Calculated properties

Task: estimate the PBE result for GaTlSeTe (No. 127).
Answer: cell volume per atom 30.1 Å³ per atom

Task: estimate the PBE+D3(BJ) result for ordered Zr0.5Ti0.5S2 (No. 164) (remark: doubtful: the gap is so narrow that the bands may be crossed or inverted).
Answer: calculated smallest direct gap 0.299 eV

Task: estimate the PET-OMAD-S (machine-learned potential) result for Hf2Ta5N7 (C2/m) (remark: without LO-TO splitting).
Answer: maximum zone-center phonon frequency (no LO-TO splitting) 638 cm⁻¹

In experiments on AlAs (zinc blende, F-43m), the highest zone-centre phonon is 363 cm⁻¹ (Raman).
Task: estimate the PET-OMAD-S (machine-learned potential) result for WZ aluminum arsenide (remark: without LO-TO splitting).
Answer: maximum zone-center phonon frequency (no LO-TO splitting) 355 cm⁻¹

Q: What does MACE-MPA-0 (machine-learned potential) give for Li4Fe4As3Bi (No. 99)?
A: The cell volume per atom is 15.5 Å³ per atom.

Task: estimate the PBEsol result for cadmium pyrotantalate (No. 227) ((001) plane strained biaxially by +3%, remaining dimensions unchanged).
Answer: ⟨dNN⟩ 2.075 Å, shortest O–neighbor distance in the first coordination shell 1.986 Å and longest O bond length in the first coordination shell 2.296 Å

Q: What does r2SCAN give for BaSe3 (P-421m) (+2.25% biaxial strain in the (001) plane)?
A: The lattice strain perpendicular to the (001) planes is -1.361 %.

Task: estimate the LAK result for Zr2CaPbO6 (No. 123) (remark: doubtful).
Answer: effective mass of electrons 0.72 m₀